r²SCAN run on Ca3NiCu2 (Pnma) finished: volume = 23.4 Å³/atom
r²SCAN run on DyPaO4 (P4/mmm) finished: volume = 12.8 Å³/atom
r²SCAN+U run on Li6Mn15O32 (C2/m, monoclinic) finished: volume = 10.2 Å³/atom
HSE run on GaOF (Cmmm, orthorhombic) finished: volume = 10.6 Å³/atom
r²SCAN run on KSbS2 (C2/c, monoclinic) finished: volume = 29.8 Å³/atom
r²SCAN run on NiIrSi (F-43m, cubic) finished: volume = 13.4 Å³/atom
HSE run on Mo2O3 (R-3c, rhombohedral) finished: volume = 10.7 Å³/atom
r²SCAN+rVV10 run on KHf2Te6 (Amm2) finished: volume = 31.0 Å³/atom
r²SCAN run on Mn3Pd (P-4m2) finished: volume = 14.8 Å³/atom
r²SCAN run on Ra4SrAu2O8 (I4/mmm, tetragonal) finished: volume = 18.2 Å³/atom
r²SCAN run on Mg3(PO4)2 (R-3m, rhombohedral) finished: volume = 9.8 Å³/atom; vs experiment: Mg3(PO4)2 (P21/c): volume = 10.99 Å³/atom (diffraction)
r²SCAN run on Zr4Ru2In5 (P2/m, monoclinic) finished: volume = 21.2 Å³/atom